intermetallic HfCo$_4$Al$_8$ (I4/mmm) ((110) in-plane biaxial strain of +3%) was studied in PBEsol, where its lattice constant a equals 8.399 Å, its lattice constant c equals 5.159 Å, its density equals 5.757 g/cm³, its mean distance to the nearest neighbour equals 2.511 Å, its shortest distance from Hf to its first shell of neighbours equals 2.806 Å and its longest distance from Hf to its first shell of neighbours equals 3.301 Å.
Within PBEsol, intermetallic HfV (P$\bar{6}$m2) (at a pressure of 20 GPa) is found to have a lattice constant a of 2.824 Å, a lattice constant c of 4.517 Å, a density of 12.21 g/cm³, a mean distance to the nearest neighbour of 2.786 Å, a shortest distance from V to its first shell of neighbours of 2.786 Å and a longest distance from V to its first shell of neighbours of 2.824 Å.
V$_2$PO$_5$ (C2/c) was studied in PBE+U, where its lattice constant a equals 7.742 Å, its lattice constant b equals 7.744 Å, its lattice constant c equals 7.379 Å and its β of the conventional cell equals 121.4 °. Experimentally, V2PO5 (C2/c) has a = 7.57, b = 7.57, c = 7.232 Å (single crystal, 300 K, single-crystal neutron diffraction, on the paper's own axes).
Within PBE+D3(BJ), AuAlSSe (Pmm2) is found to have a lattice constant a of 3.910 Å, a lattice constant b of 4.013 Å, a lattice constant c of 5.262 Å, a density of 6.737 g/cm³ and a mean distance to the nearest neighbour of 2.513 Å.
Pb$_2$BiNbO$_6$ (lead bismuth niobium oxide) (Pmm2) (at a pressure of 4 GPa) was studied in r2SCAN+rVV10, where its lattice constant a equals 3.929 Å, its lattice constant b equals 7.862 Å, its lattice constant c equals 5.048 Å, its density equals 8.649 g/cm³, its mean distance to the nearest neighbour equals 2.069 Å and its shortest distance from Pb to its first shell of neighbours equals 2.313 Å.
CdZn$_5$S$_6$ (cadmium zinc sulfide) (Cm) ((100) in-plane biaxial strain of +0.8%) was studied in PBE, where its lattice constant a equals 20.22 Å, its lattice constant b equals 3.924 Å, its lattice constant c equals 6.446 Å, its density equals 4.102 g/cm³, its mean distance to the nearest neighbour equals 2.376 Å and its shortest distance from S to its first shell of neighbours equals 2.335 Å.
Within PBE+U, TlS$_2$VO$_8$ (P$\bar{1}$) is found to have a lattice constant a of 4.981 Å, a lattice constant b of 4.988 Å and a lattice constant c of 8.399 Å.
intermetallic TiMoAl$_6$ (P4/mmm) ((001) in-plane biaxial strain of -1.2%) was studied in PBEsol, where its lattice constant a equals 3.745 Å, its lattice constant c equals 8.470 Å, its density equals 4.274 g/cm³, its mean distance to the nearest neighbour equals 2.648 Å, its shortest distance from Mo to its first shell of neighbours equals 2.648 Å and its longest distance from Mo to its first shell of neighbours equals 2.836 Å.
Within rev-vdW-DF2, ScInAsCl (R3m) (at a pressure of 4 GPa) is found to have a lattice constant a of 3.841 Å, a lattice constant c of 24.13 Å, a density of 4.365 g/cm³, a mean distance to the nearest neighbour of 2.572 Å, a shortest distance from As to its first shell of neighbours of 2.583 Å and a longest distance from As to its first shell of neighbours of 2.583 Å.
Within r2SCAN+D3(BJ), AsI3 (R-3) (at 1 GPa) is found to have a lattice constant a of 7.033 Å, a lattice constant c of 19.78 Å, a density of 5.358 g/cm³, a mean distance to the nearest neighbour of 2.759 Å and a shortest distance from As to its first shell of neighbours of 2.759 Å. As measured, AsI3 (hexagonal, R-3) at ambient pressure has a density of 4.73 g/cm³ (298 K). As measured, AsI3 (trigonal, D0_5 type, R-3) at ambient pressure has a = 7.19, c = 21.36 Å.
Within PBE, Ge5Si3 (P3m1) (+3% biaxial strain in the (0001) plane) is found to have a lattice constant a of 4.105 Å, a lattice constant c of 12.96 Å, a density of 3.929 g/cm³, a mean distance to the nearest neighbour of 2.460 Å, a shortest distance from Ge to its first shell of neighbours of 2.433 Å and a longest distance from Ge to its first shell of neighbours of 2.509 Å.
Within PBE, ordered Mg$_{0.75}$Zn$_{0.25}$O (Cmmm) ([100] axis strained uniaxially by +1.5%) is found to have a lattice constant a of 6.126 Å, a lattice constant b of 8.482 Å, a lattice constant c of 3.023 Å, a density of 4.278 g/cm³, a mean distance to the nearest neighbour of 2.116 Å and a shortest distance from Zn to its first shell of neighbours of 2.139 Å.
Within r2SCAN, a 2D slab of CrMoO$_6$ (chromium molybdenum oxide) is found to have a lattice constant a of 3.526 Å, a lattice constant b of 3.991 Å, a mean distance to the nearest neighbour of 1.702 Å, a height between the outermost atoms of 6.048 Å, a shortest distance from Cr to its first shell of neighbours of 1.578 Å and a longest distance from Cr to its first shell of neighbours of 1.599 Å.
ordered W$_{0.75}$Mo$_{0.25}$Se$_3$ (P4) (at a pressure of 4 GPa) was studied in PBE+D3(BJ), where its lattice constant a equals 6.255 Å, its lattice constant c equals 9.903 Å, its density equals 6.836 g/cm³, its mean distance to the nearest neighbour equals 2.360 Å, its shortest distance from W to its first shell of neighbours equals 2.266 Å and its longest distance from W to its first shell of neighbours equals 2.453 Å.
Within PBEsol, Zn$_5$MgS$_4$Te$_2$ (P3m1) ((0001) in-plane biaxial strain of +4.5%) is found to have a lattice constant a of 4.149 Å, a lattice constant c of 19.34 Å, a density of 4.231 g/cm³, a mean distance to the nearest neighbour of 2.412 Å, a shortest distance from Te to its first shell of neighbours of 2.597 Å and a longest distance from Te to its first shell of neighbours of 2.777 Å.
cubic Gd₄CdCoS₈ (F4̄3m) was studied in PBE+U, where its lattice constant a equals 11.23 Å.
intermetallic TiCoPt$_2$Al$_2$ (Amm2) was studied in PBE, where its lattice constant a equals 3.960 Å, its lattice constant b equals 3.884 Å, its lattice constant c equals 11.15 Å, its density equals 10.67 g/cm³ and its mean distance to the nearest neighbour equals 2.594 Å.
Within PBE, Sn2GeSiO8 (Cmm2) is found to have a lattice constant a of 6.486 Å, a lattice constant b of 6.502 Å, a lattice constant c of 6.068 Å, a density of 6.050 g/cm³, a mean distance to the nearest neighbour of 1.891 Å and a shortest distance from O to its first shell of neighbours of 1.813 Å.
Within PBEsol, Zn5S3Te2 (C2) (+2% uniaxial strain along [010]) is found to have a lattice constant a of 12.48 Å, a lattice constant b of 5.748 Å, a lattice constant c of 8.833 Å, a density of 5.015 g/cm³, a mean distance to the nearest neighbour of 2.389 Å and a shortest distance from S to its first shell of neighbours of 2.335 Å.
InGa3P2As2 (Amm2) was studied in LDA, where its lattice constant a equals 3.969 Å, its lattice constant b equals 7.925 Å, its lattice constant c equals 11.25 Å, its density equals 5.026 g/cm³ and its mean distance to the nearest neighbour equals 2.395 Å.
CsFeS$_2$ (cesium iron sulfide) (Immm) was studied in PBE, where its lattice constant a equals 5.326 Å, its lattice constant b equals 7.220 Å, its lattice constant c equals 12.47 Å, its density equals 3.502 g/cm³, its mean distance to the nearest neighbour equals 2.546 Å and its shortest distance from Fe to its first shell of neighbours equals 2.209 Å. Measurements on CsFeS2 (Immm) find a = 5.42, b = 7.13, c = 11.92 Å (diffraction, on the paper's own axes) and a density of 3.64 g/cm³ (X-ray density, X-ray diffraction).
Within PBE, příbramite (CuSbSe2) (Pnma) (-1.2% biaxial strain in the (010) plane) is found to have a lattice constant a of 6.388 Å, a lattice constant b of 4.082 Å, a lattice constant c of 14.84 Å, a density of 5.892 g/cm³, a mean distance to the nearest neighbour of 2.470 Å and a shortest distance from Se to its first shell of neighbours of 2.405 Å.
Within PBE, In$_3$PSb$_2$ (I$\bar{4}$m2) ((001) in-plane biaxial strain of +1.5%) is found to have a lattice constant a of 4.603 Å, a lattice constant c of 18.90 Å, a density of 5.132 g/cm³, a mean distance to the nearest neighbour of 2.763 Å, a shortest distance from In to its first shell of neighbours of 2.676 Å and a longest distance from In to its first shell of neighbours of 2.850 Å.
intermetallic Gd$_2$Pr$_3$Ni$_2$ (C2/c) was studied in PBE+U, where its lattice constant a equals 17.00 Å, its lattice constant b equals 6.512 Å, its lattice constant c equals 7.056 Å and its β of the conventional cell equals 96.40 °.
hexagonal SnFe$_3$ (AFM, alternating (0001) planes) was studied in PBE, where its lattice constant a equals 5.347 Å, its lattice constant c equals 4.452 Å, its density equals 8.623 g/cm³ and its mean distance to the nearest neighbour equals 2.513 Å. In the lab, SnFe3 (D0_19, P63/mmc) shows a = 5.44, c = 4.36 Å (oxygen-stabilised phase).
GeBi4Te7 (P-3m1) (at 6 GPa) was studied in rVV10, where its lattice constant a equals 4.294 Å, its lattice constant c equals 23.20 Å, its density equals 8.076 g/cm³, its mean distance to the nearest neighbour equals 3.039 Å, its shortest distance from Te to its first shell of neighbours equals 2.960 Å and its longest distance from Te to its first shell of neighbours equals 3.213 Å. Experiment gives GeBi4Te7 (P-3m1) at ambient pressure a = 4.348, c = 23.92 Å. Experiment gives GeBi4Te7 (trigonal, P-3m1) at ambient pressure a density of 7.638 g/cm³ (from X-ray cell).
Within PBE, ordered Sn$_{0.25}$Si$_{0.25}$Ge$_{0.5}$ (Cm) (Cm chemical order, 61% hetero-pairs) is found to have a lattice constant a of 21.59 Å, a lattice constant b of 4.162 Å, a lattice constant c of 7.243 Å, a density of 4.737 g/cm³, a mean distance to the nearest neighbour of 2.491 Å and a β of the conventional cell of 109.3 °.
Within PBEsol, rhombohedral AgAlPt₃O₈ (R3m) is found to have a lattice constant a of 6.106 Å, a lattice constant c of 14.15 Å, a density of 9.246 g/cm³, a mean distance to the nearest neighbour of 1.998 Å, a shortest distance from Al to its first shell of neighbours of 1.948 Å and a longest distance from Al to its first shell of neighbours of 2.160 Å.
TaWS2Se2 (P3m1) (-3% biaxial strain in the (0001) plane) was studied in PBE+D3(BJ), where its lattice constant a equals 3.191 Å, its lattice constant c equals 12.46 Å, its density equals 8.867 g/cm³, its mean distance to the nearest neighbour equals 2.461 Å, its shortest distance from S to its first shell of neighbours equals 2.406 Å and its longest distance from S to its first shell of neighbours equals 2.432 Å.
Within PBEsol, ordered W$_{0.2}$Mo$_{0.8}$C (Amm2) is found to have a lattice constant a of 2.810 Å, a lattice constant b of 14.47 Å, a lattice constant c of 5.009 Å, a density of 10.23 g/cm³, a mean distance to the nearest neighbour of 2.180 Å and a shortest distance from W to its first shell of neighbours of 2.179 Å.
ordered MgGe$_{0.5}$Si$_{0.5}$N$_2$ (Pc) was studied in PBE, where its lattice constant a equals 5.126 Å, its lattice constant b equals 5.429 Å, its lattice constant c equals 8.325 Å, its density equals 3.729 g/cm³, its mean distance to the nearest neighbour equals 1.853 Å and its β of the conventional cell equals 127.9 °.
intermetallic AuCu$_4$In$_3$ (P$\bar{6}$m2) (at a pressure of 5 GPa) was studied in PBEsol, where its lattice constant a equals 2.923 Å, its lattice constant c equals 17.55 Å, its density equals 10.18 g/cm³, its mean distance to the nearest neighbour equals 2.590 Å and its mean distance from the Cu site to its 3 nearest neighbours equals 2.430 Å.